Computed values

Pt4Ce3Ge2Si2 in Immm by DFT-PBEsol → near-Fermi-level density of states (DOS, window half-width ≈ 0.4 eV) 2.512 states/eV per atom, spin polarisation of the electronic states near the Fermi level 13.48 %, highest spin moment of any atom 0.364 Bohr magnetons
AlAg2Ti in P4/mmm by PBEsol+DMFT → largest screened d-shell local moment in the paramagnetic phase 0.641 Bohr magnetons, maximum instantaneous local moment of a d shell 1.774 Bohr magnetons, ratio of the quasiparticle effective mass to the band mass 1.562
Sn2W in Fddd, lattice fixed to that of CrSn2 by DFT-PBEsol → near-Fermi-level density of states (DOS, window half-width ≈ 0.4 eV) 0.407 states/eV per atom
NiPd2RuSi4 in Pm, under uniaxial strain of +1% in the [010] direction, other dimensions fixed by r2SCAN-L → near-Fermi-level density of states (DOS, window half-width ≈ 0.2 eV) 0.251 states/eV per atom
W2AgTe4 in P3m1 by r2SCAN+rVV10 → heat of formation 0.12 eV per atom
Zn2Cd3Te5 in R3m by SevenNet-l3i5 (machine-learned potential) → heat of formation -0.46 eV per atom
CoIr5 in Amm2, ↑↓↑↓ spin order by BLYP → theoretical VBM–CBM gap 0.00 eV
C5H9I4Hg2NO2 in P1 by Hartree-Fock → theoretical VBM–CBM gap 9.87 eV
IrMo4Ti5 in P4/mmm by HISS → near-Fermi-level density of states (DOS, window half-width ≈ 0.2 eV) 1.041 states/eV per atom
rhombohedral BiAgSe2 by MACE-MPA-0 (machine-learned potential) → cell volume per atom 25.3 Å³/atom [experiment: volume = 24.77 Å³/atom (diffraction)]
ZrBa2S2Te2 in I4/mmm, -1.5% [001] uniaxial strain by LAK → theoretical VBM–CBM gap 0.40 eV
As2O3 in R3m by HSE06+D3 → theoretical VBM–CBM gap 4.53 eV [experiment: As2O3 (phase not stated): band gap = 4.0 eV]